DFT results

crystal	symmetry	case	functional	remark	calculated VBM–CBM gap [eV]	experimental value
YGdO2F2	C2/m	-	r2SCANh	doubtful: the step to a band edge, which was taken from another method's bands, may not hold here	6.2	-
La2HfO5	Cmcm	-	HSE06	-	5.1	-
SrRu2O6	P-31m	-	HISS	-	0.0	band gap 0.4 eV (single crystal, 10 K, Ru L3 RIXS)
AlGa5As2Sb4	P3m1	on the lattice of Ga5AlP2Sb4	vdW-DF2	-	0.0	-